DFT results

compound; symmetry; case; theory; volume [Å³ per atom]; observed
δ-HfN; -; -; GGA-PBE; 11.8; volume 11.53 Å³/atom (diffraction)
BiPtY; F4̄3m, #216; (111)-plane biaxial strain: -4.5%; PET-OMat-S (machine-learned potential); 24.3; -
AlCoNi; F4̄3m, #216; -; DFT-LDA; 12.9; -
AsClCu₂; P6̄m2, #187; -; DFT-LDA; 18.1; -
Fe₂InRh₃; P3̄m1, #164; (112̄0)-plane biaxial strain: -1%; PET-OMat-S (machine-learned potential); 14.6; -
MoSi₄Ti; P2₁/m, #11; -; PET-MAD-S 1.6 (machine-learned potential); 13.9; -
TaNbO5; Pmn21; +1.5% biaxial strain in the (001) plane; GGA-PBEsol; 14.1; -
Nb₅Si₃; I4/mcm, #140; -; PET-OMAD-S (machine-learned potential); 15.8; volume 15.91 Å³/atom (diffraction)
AgF₆MnRb₂; Fm3̄m, #225; -; PBE+U; 16.7; -
TiNbCN; R3m; -; revTPSS; 10.4; -
ordered Sn₀.₄Ge₀.₆S₀.₄Te₀.₆; Cm, #8; -; r²SCAN; 27.2; -
theta-TaN; P-6m2; +1.2% uniaxial strain along [0001]; GGA-PBE; 11.0; unstrained TaN (P-6m2): volume 10.78 Å³/atom (diffraction)
zinc-blende CdS; F4̄3m, #216; pressure: 2 GPa; GGA-PBEsol; 24.1; CdS (F-43m) at ambient pressure: volume 24.81 Å³/atom (diffraction)
cubic vacancy-ordered double perovskite I₆Rb₂Sn; -; -; SevenNet-0 (machine-learned potential); 45.4; volume 43.36 Å³/atom (diffraction)
Co₅Re₃; Pmm2, #25; -; GGA-PBEsol; 12.0; -
Al₂CHfN₂; I4/mmm, #139; -; GGA-PBEsol; 10.0; -